Calculated properties

Compound; Space group; System; Theory; Remark; Result; measured
Tl2Cu2SnSe4; Fmm2; -; r2SCAN+rVV10; the crystal is unstable; energy to release solid Se 0.43 eV per Se atom; -
dirubidium disulfide; Immm; -; derived from G0W0 with the Bethe-Salpeter equation (from r2SCAN); -; calculated absolute offset of the optical energy gap from 3.9 eV 1.40 eV; -
AgFeCl6; P-1; -; r2SCAN+rVV10; -; E_f -0.76 eV per atom; -
SrZnPF; P4/nmm; -; r2SCAN+rVV10; -; cell volume per atom 17.9 Å³/atom; volume = 18.31 Å³/atom (diffraction)
NaPd2H2; P-3m1; -; DFT (r2SCAN); -; "E_hull (compound itself excluded from the hull) 40 meV/atom; DOS at the Fermi level 0.20 per eV per atom"; -
CaSe7O15; Pm; -; r2SCAN+rVV10; -; calculated electronic band gap 3.11 eV; -
CaZnPb; P63/mmc; -; DFT (r2SCAN); -; "shear elastic modulus 29 GPa; Young's modulus (Y) 70 GPa"; -
CsBaPt2As2; P-6m2; -; DFT (r2SCAN); -; "density 7.95 g/cc; atomization energy per atom 4.10 eV per atom; DOS at the Fermi level 0.87 per eV per atom"; -
Mo2Cr3Si; P63/mmc; double counting: fixed, kelvin: 600; PBEsol+DMFT at 600 K with a fixed double counting; -; DMFT magnetic-ion character of the band-edge states (lesser of the two edge values, 0 if there is no gap or a broad band defines it) 0.0 %; -
La2Rh3Sn5; Ibam; -; DFT (r2SCAN); -; cell volume per atom 22.8 Å³/atom; volume = 22.12 Å³/atom (diffraction)
carobbiite (potassium fluoride); -; -; r2SCAN+rVV10; -; calculated electronic band gap 6.92 eV; band gap = 10.7 eV (rocksalt)
anti-K2NiF4-type Ca4As2O; -; -; r2SCAN+rVV10; -; calculated electronic band gap 1.54 eV; -
Gd2CBr; R-3m; -; r2SCAN+rVV10; -; cell volume per atom 21.3 Å³/atom; -
CaRhO3; Cmcm; double counting: following, kelvin: 600; PBEsol+DMFT at 600 K, paramagnetic; -; "Eg (DMFT, paramagnetic) 0.0 eV; DMFT mass renormalization 1.7; electronic specific heat coefficient γ per formula unit from dynamical mean-field theory 19.9 mJ/(mol K²); largest PM-state long-lived site magnetic moment along one axis calculated with DMFT 0.5 μB; highest DMFT-calculated instantaneous local moment along the quantization axis 1.39 μB"; -
LiGaI3; C2/m; -; r2SCAN+rVV10; -; total magnetic moment per atom 0.00 μB per atom; -
Be3SiO5; P21; -; DFT (r2SCAN); -; calculated electronic band gap 6.16 eV; -